{"formula": "ordered Sn0.3Ge0.3Si0.4", "sg": "R3m", "xc": "HSE06", "volume [Å³ per atom]": 25.0}
{"formula": "SrO2", "sg": "C2/c", "case": "-2.25% biaxial strain in the (001) plane", "xc": "r²SCAN", "volume [Å³ per atom]": 14.7, "expt.": "unstrained SrO2 (I4/mmm): volume = 13.76 Å³/atom (diffraction)"}
{"formula": "GePb2Te3", "sg": "P-3m1", "case": "at p = 6 GPa", "xc": "LDA", "volume [Å³ per atom]": 27.1}
{"formula": "ZrIn2Ga", "sg": "I4/mmm", "xc": "r²SCAN", "volume [Å³ per atom]": 20.6}
{"formula": "Na2VI3F", "sg": "Immm", "xc": "r²SCAN", "volume [Å³ per atom]": 28.7}
{"formula": "ordered In0.2Al0.8Sb", "sg": "Cm", "xc": "PBEsol+D3(BJ)", "volume [Å³ per atom]": 29.4}
{"formula": "PdAu7", "sg": "Fm-3m", "xc": "HSE06", "volume [Å³ per atom]": 17.2}
{"formula": "ordered Mg0.2Zn0.8S0.2Se0.8", "sg": "I-4m2", "case": "-2% [001] uniaxial strain", "xc": "SevenNet-l3i5 (machine-learned potential)", "volume [Å³ per atom]": 23.5}
{"formula": "ordered ZnSe0.8Te0.2", "sg": "I-4m2", "case": "-2% biaxial strain parallel to (100)", "xc": "r²SCAN", "volume [Å³ per atom]": 23.3}
{"formula": "Ti6PdCu", "sg": "Pm-3", "xc": "GGA-PBEsol", "volume [Å³ per atom]": 15.3}
{"formula": "ordered GaSb0.75As0.25", "sg": "Cm", "xc": "optPBE-vdW", "volume [Å³ per atom]": 28.8}
{"formula": "MgCu2B2", "sg": "I4/mmm", "xc": "TM", "volume [Å³ per atom]": 10.4}
{"formula": "Ta3Mn", "sg": "P4/mmm", "xc": "r²SCAN", "volume [Å³ per atom]": 16.2}
{"formula": "HfSSe", "sg": "P3m1", "xc": "r2SCAN+D3(BJ)", "volume [Å³ per atom]": 23.6}
{"formula": "ordered Rb0.25K0.5Na0.25I", "sg": "P2/m", "xc": "LDA", "volume [Å³ per atom]": 39.1}
{"formula": "RbAg3Te2", "sg": "P-3m1", "xc": "PET-OMat-S (machine-learned potential)", "volume [Å³ per atom]": 38.6, "expt.": "RbAg3Te2 (C2/m): volume = 28.47 Å³/atom (diffraction)"}
{"formula": "BaPbCl4", "sg": "P4/mmm", "xc": "LDA", "volume [Å³ per atom]": 28.2}
{"formula": "HfWGa4", "sg": "F-43m", "xc": "HSE03", "volume [Å³ per atom]": 15.8}
{"formula": "ordered SnS0.5Se0.25Te0.25", "sg": "P4mm", "xc": "r²SCAN", "volume [Å³ per atom]": 27.9}
{"formula": "Ga4Al2PSb5", "sg": "P3m1", "xc": "r2SCAN0", "volume [Å³ per atom]": 27.1}
{"formula": "ordered In0.25Al0.75P0.25As0.75", "sg": "P3m1", "xc": "LDA", "volume [Å³ per atom]": 22.9}
{"formula": "Sc3RhNi2", "sg": "P4/mmm", "xc": "GGA-PBEsol", "volume [Å³ per atom]": 15.6}
{"formula": "LaBiSc2O6", "sg": "R3", "xc": "CAM-B3LYP+SOC", "volume [Å³ per atom]": 13.7}
{"formula": "Ga2Al3O8", "sg": "C2/m", "case": "+1% biaxial strain parallel to (010)", "xc": "SevenNet-0 (machine-learned potential)", "volume [Å³ per atom]": 10.2}